We ran DFT-PBE on the (11-20) face of PtTe in R-3m, #166 (d_slab = 7.9 Å) and found that its density of states within about 0.2 eV of the Fermi energy is 0.485 states/eV per atom.
We ran DFT-HSE06 on the (100) face of theta-alumina (d_slab = 17.4 Å) and found that its electron affinity is 2.19 eV. As measured, Al2O3 (phase not stated) has an electron affinity of 1 eV.
When GeO2 (germanium dioxide) in I41/amd, #141 is calculated with DFT-PBEsol, the length of lattice vector a is 3.722 Å, the cell length c is 9.106 Å, the theoretical density is 5.508 g/cc, the mean nearest-neighbor separation is 1.878 Å and the average distance d_avg from Ge to the 6 nearest atoms is 1.895 Å. In experiments on GeO2 (phase not stated), the density is 4.228 g/cm³ (298 K).
When tetragonal YC2 in I4/mmm is calculated with DFT-r2SCAN, the calculated bandgap is 0.00 eV. In experiments on it, the band gap is 0 eV (a metal, no gap).
When the (110) surface of FeAl in Pm-3m (4.0 Å film) is calculated with DFT-PBE, the density of states within about 0.2 eV of the Fermi energy is 0.882 states/eV per atom, the spin polarisation in the vicinity of the Fermi level is -49.60 % and the largest local magnetic moment (spin contribution) is 2.305 μ_B.
When a neutral selenium-site vacancy in sulvanite-type copper tantalum selenide (32-atom supercell) is calculated with DFT-r2SCAN, the average outward movement of the atoms coordinating the defect site is -0.241 Å and the maximum host-atom displacement is 0.371 Å.
We ran HSE06@PBE on the (001) face of beta-platinum(II) iodide in P21/c, #14 (d_slab = 10.0 Å) and found that its electron affinity is 5.18 eV.
We ran DFT-r2SCAN on the (110) face of MnNiAlSi in F-43m, #216 (d_slab = 8.0 Å) and found that its total magnetic moment per atom is 0.75 μB per atom.
When a sheet of InGaS2 in P63mc (3 layers) is calculated with RPBE+D3 (remark: doubtful), the VBM depth below vacuum is 6.24 eV.
When the (0001) face of hcp sodium (d_slab = 9.3 Å) is calculated with r²SCAN+D3(BJ), the surface formation energy is 0.28 J/m2. Experiment gives Na (bcc, Im-3m) a mean surface energy of 0.273 J/m² (polycrystal, ultrasonic measurement).
When the (11-20) face of Al2PAs in R3m, #160 (d_slab = 15.8 Å) is calculated with DFT-r2SCAN, the electron affinity is 4.38 eV.
When a sheet of PbSi4C4Sn in R3m (1 layer) is calculated with DFT-PBE, the density of states within about 0.2 eV of the Fermi energy is 0.164 states/eV per atom.
We ran DFT-r2SCAN on a neutral cadmium-site vacancy in AgCd in Pm-3m, #221 (32-atom cell, Ag-rich growth conditions) and found that its defect formation enthalpy ΔH_f is 0.89 eV.
When the (010) surface of TiWSi4 in Amm2 (8.4 Å film) is calculated with DFT-PBEsol, the mean nearest-neighbor separation is 2.524 Å, the height difference between the highest and lowest nuclei in the film is 7.179 Å and the min. internuclear distance is 2.447 Å.
When boron incorporated on the nitrogen sublattice (next to 3 Mo and 3 W) in WMo3N4 in P-6m2, #187 (1 in every 16 substituted) is calculated with DFT-PBEsol, the substitution energy E_sub is 0.24 eV.
We ran DFT-PBE on Sc3AlGa2N6 in C2/m, #12 and found that its average electronic part of the relative permittivity is 8.659 and its mean long-wavelength refractive index is 2.943.
When a neutral fluorine-site vacancy in fluorite calcium fluoride (24-atom supercell) is calculated with HSE06@PBE, the calculated widest DOS gap near the Fermi level E_F is 6.780 eV, the calculated energy gap between occupied and unoccupied states is 1.308 eV, the net spin magnetic moment per cell is 1 μ_B and the largest local magnetic moment (spin contribution) is 0.028 μ_B. Measurements on undoped CaF2 (Fm-3m) find a band gap of 11.8 eV (indirect).
When Si4Sn3Ge in Pm is calculated with PET-OMAD-S (machine-learned potential), the bulk elastic modulus is 61 GPa.
We ran DFT-HSE06 on the (010) face of HfSnO4 in Cmmm, #65 (d_slab = 10.4 Å) and found that its calculated bandgap is 2.87 eV.
When CsRbAgInCl6 in F-43m, #216 is calculated with PBE+D3 (remark: doubtful: it includes the strain energy of another functional's geometry), the heat of formation is -1.65 eV atom⁻¹.
When zincblende SiGe is calculated with HSE06@PBE, the calculated widest DOS gap near the Fermi level E_F is 1.109 eV and the calculated energy gap between occupied and unoccupied states is 1.109 eV. Measurements on Si0.5Ge0.5 (alloy, amorphous) find an optical gap of 1.43 eV (film, hydrogenated a-Si,Ge:H, about 50 at.% Ge, magnetron sputtered, Tauc plot).
We ran PET-OMat-S (machine-learned potential) on a neutral In-on-P antisite in In3GaPAs3 in R3m (32-atom cell, from the pure elements) and found that its defect formation enthalpy ΔH_f is 1.48 eV.
We ran DFT-r2SCAN on Ge3CSi4O16 in C2 and found that its energy relative to the composition-weighted average of GeSiO4 and CSiO4 in their C2221 forms is 5.457 meV atom⁻¹.
We ran DFT-r2SCAN on the (001) face of Ta4InTe4Se4 in F-43m, #216 (d_slab = 5.5 Å) and found that its surface formation energy is 0.32 J/m2.
We ran PBE+D3(BJ) on Bi2S2ICl in Pmn21, #31 and found that its heat of formation is -0.72 eV atom⁻¹.
When Ag2BrCl in P4/mmm, #123 is calculated with DFT-PBEsol, the cell volume per atom is 21.6 Å³/atom.
When iron incorporated on the silicon sublattice in ZnSiO3 (zinc metasilicate) in R32, #155 (1 in every 8 substituted) is calculated with DFT (LDA) (remark: doubtful), the calculated widest DOS gap near the Fermi level E_F is 1.552 eV.
We ran r²SCAN+D3(BJ) on PbZrBr6 in P312, #149 and found that its heat of formation is -1.61 eV atom⁻¹.
When PbSnTe2 in P4/mmm, #123 is calculated with SCAN, the calculated bandgap is 0.00 eV.
We ran AM05 on the (110) face of RuO2 (ruthenium dioxide) in Pa-3, #205 (d_slab = 5.1 Å) and found that its density of states within about 0.2 eV of the Fermi energy is 0.612 states/eV per atom.
When antimony incorporated on the germanium sublattice in SnGe in P-3m1, #164 (1 in every 18 substituted) is calculated with DFT-r2SCAN, the substitution energy E_sub is 0.14 eV.
We ran MS2 on a (010) film of GaAl2As3 (~12 Å slab cut parallel to the {110} planes of the cubic parent structure) and found that its electron affinity is 4.08 eV.